Computed values

1. γ-indium sulfide (space group P-3m1), isolated sheet, 1 layer: vdW-DF-cx VBM depth below vacuum 6.9 eV
2. ordered Rb0.5Na0.5F (space group P4/mmm), (110) slab, 10.6 Å film: HSE06@PBE VBM depth below vacuum 7.2 eV
3. titanium tungsten oxide (TiWO5) (space group Pmn21), (100) slab, 5.7 Å film: WC VBM depth below vacuum 7.0 eV
4. GaTe (space group R3m), sheet, 1 layer: DFT-LDA VBM depth below vacuum 5.5 eV [experiment: GaTe (C2/m): ionisation energy 4.95 eV]
5. Sb2Se2Te (space group R3m), isolated sheet, 3 layers: r2SCAN+D4 (remark: doubtful) VBM depth below vacuum 4.3 eV
6. bismuth oxyselenide (space group I4/mmm), (100) slab, 7.7 Å film: HSEsol VBM depth below vacuum 5.4 eV [experiment: Bi2O2Se (I4/mmm): ionisation energy 5.1 eV (n-type, valence band level)]
7. ordered Zr0.5Ti0.5O2, (001)-oriented film, about 8 Å thick ({001} on the underlying tetragonal axes): HSE06 hybrid DFT VBM depth below vacuum 7.2 eV
8. tin zinc oxide (Sn2ZnO3) (space group P21/m), isolated sheet, 2 layers: PBE+D3 VBM depth below vacuum 4.8 eV
9. Sn2S3Se (space group Pm), sheet, 1 layer: DFT-LDA (remark: doubtful) VBM depth below vacuum 6.4 eV
10. germanium diselenide (space group I-42d), (110) slab, 12.9 Å film: DFT-LDA VBM depth below vacuum 6.1 eV
11. tetradymite-type Bi2Se2Te, isolated sheet, 2 layers: DFT-LDA VBM depth below vacuum 5.6 eV
12. ordered PtS0.5Se1.5 (space group Pm), isolated sheet, 2 layers: r2SCAN+D3(BJ) (remark: doubtful) VBM depth below vacuum 5.2 eV
13. 4H-germanium (space group P63/mmc), (0001) slab, 6.7 Å film, hydrogen-capped: revPBE VBM depth below vacuum 4.6 eV
14. Cu2O (space group Pn-3m), (111) surface, 12.2 Å film: r2SCAN meta-GGA VBM depth below vacuum 4.7 eV [experiment: ionisation energy 5.78 eV ((111) face, 90 K, 6 eV laser photoemission)]
15. CdHgSeTe (space group P3m1), (11-20) slab, 6.6 Å film: DFT-LDA VBM depth below vacuum 5.7 eV
16. Ga6Te3SeS2, isolated sheet: PBE+D4 (remark: doubtful) VBM depth below vacuum 5.6 eV
17. ordered Cs0.5Rb0.5H (space group R-3m), (11-20) slab, 8.8 Å film: WC VBM depth below vacuum 3.1 eV
18. Si2CGe (space group Pmn21), (100) slab, 6.8 Å film: DFT (PBEsol) VBM depth below vacuum 4.9 eV
19. InBP2 (space group R3m), (11-20) slab, 3.7 Å film: revPBE+D3(BJ) VBM depth below vacuum 5.3 eV
20. Ge2SiN4 (space group P21/m), (010) slab, 6.0 Å film: vdW-DF-C09 VBM depth below vacuum 6.1 eV
21. PbFCl-type SrFCl, (100) slab, 8.3 Å film: r2SCAN+D3(BJ)-ATM+SOC VBM depth below vacuum 6.9 eV
22. 3R-MoSSe (space group R3m), sheet, 2 layers: PBE+D3(BJ) (remark: doubtful) VBM depth below vacuum 4.4 eV
23. rutile SnO2 (space group P42/mnm), (001) surface, 6.4 Å film: PBE+D3 VBM depth below vacuum 6.9 eV [experiment: SnO2 (rutile, P42/mnm): ionisation energy 8.5 eV]
24. W2S3Te (space group Pmn21), sheet, 1 layer: r2SCAN+D3(BJ) (remark: doubtful) VBM depth below vacuum 6.0 eV